When orthorhombic LaTl2Br5 (Pbam) is calculated with DFT-PBE, the cell volume per atom is 37 Å3/atom. Measurements on K4HgP2 (R-3m) find a volume of 35.78 Å³/atom (diffraction). When K4HgP2 (R-3m) is calculated with DFT-PBE, the cell volume per atom is 37 Å3/atom. We ran r2SCAN+U+rVV10 on CrICl2 (C2/m) and found that its cell volume per atom is 26 Å3/atom. We ran DFT (r2SCAN) on trigonal Zr5O (P-3) and found that its cell volume per atom is 20 Å3/atom. We ran DFT (r2SCAN) on trigonal Nb3C2N (P-3m1) and found that its cell volume per atom is 11 Å3/atom. When monoclinic MgSiO4H2 (Pm) is calculated with r2SCAN0, the cell volume per atom is 7 Å3/atom. We ran DFT-PBE on MnCuBe4 (F-43m) and found that its cell volume per atom is 9 Å3/atom. We ran r2SCAN+U on monoclinic UFeSr2O6 (P21/c) and found that its cell volume per atom is 14 Å3/atom.